First-principles data

When Fe7 Ni3 [No. 12] is calculated with HISS, the theoretical band gap is 0.00 eV.
We ran r2SCAN on Ba3As2S8 [P-3m1] (+1.5% biaxial strain in the (0001) plane) (remark: doubtful) and found that its directionally averaged hole effective mass (harmonic mean) is 0.863 m_0.
We ran AM05 on Cd1 Ga4 O7 [No. 15] and found that its theoretical band gap is 1.99 eV.
We ran HSE06 on Ag2 Pd3 Sb1 [No. 65] and found that its density of states within about 0.2 eV of the Fermi energy is 0.361 states/eV per atom.
We ran MACE-MPA-0 (machine-learned potential) on Al2 Ba3 Ga1 Ir3 Sr3 [No. 8] (-0.8% [010] uniaxial strain) and found that its strain energy is 0.224 meV per atom and its applied uniaxial stress (σ > 0 for tension) is -0.254 GPa.
When Ag1 Al3 In1 Ru2 [No. 38] is calculated with r2SCAN, the density is 7.758 g/cc, the ⟨dNN⟩ is 2.625 Å, the cell parameter a is 4.635 Å, the length of lattice vector b is 4.631 Å, the unit cell dimension c is 20.18 Å and the ⟨d⟩ from the Ru site to its 12 NNs is 2.831 Å.
When Ag1 Na1 O2 [No. 47] is calculated with GW (G0W0@r²SCAN), the theoretical band gap is 1.99 eV.
We ran PET-OMat-S+D3(BJ) (machine-learned potential) on Hg4SSeTe2 [Ama2] and found that its ΔHf is -0.12 eV atom⁻¹.
We ran HSE06 on Ag1 Cr1 Te2 [No. 8] (remark: not the ground state) and found that its largest atomic spin magnetic moment is 3.300 Bohr magnetons.
We ran CHGNet 0.3.0 (machine-learned potential) on Co2 Hf1 Ru2 Sc2 Ti1 [No. 99] (sheared by +1.12% between the [001] and [110] axes) and found that its strain energy is 0.098 meV per atom and its τ is 0.155 GPa.
We ran HSE12 on B1 F5 Pb1 [No. 31] and found that its onset of the high-absorption region (α ≥ 10/μm) is 7.605 eV, its reflectance R at λ = 589 nm is 5.072 %, its refractive index n (λ = 589 nm) is 1.581, its imaginary part of the refractive index at 589 nm is 0.000, its refractive index n (λ = 193 nm) is 1.816 and its imaginary part of the refractive index at 193 nm is 0.000.
We ran SG4 on Be1 Cd3 Se2 Te2 [No. 25] and found that its longitudinal sound velocity vl (polycrystalline) is 3.598 km/s, its speed of sound (shear waves, polycrystal) is 1.738 km/s and its Debye temperature from elastic constants is 191.9 K.
We ran HSE06 on Mn1 Ni6 [No. 12] (with the lattice vectors of MnFe6) and found that its magnetization M is 1.21 μB per atom.
We ran PBEsol on As2 Br1 Cl1 Sr4 [No. 2] and found that its ΔHf is -1.64 eV atom⁻¹.
We ran r²SCAN-L on Cu3Au-type VPt3 ((001)-plane biaxial strain: +3%) and found that its volume is 15.5 Å³/atom. In experiments on unstrained VPt3 (Pm-3m), the volume is 14.59 Å³/atom (diffraction).
We ran r2SCAN on H1 La1 O1 [No. 166] and found that its volume is 15.7 Å³/atom.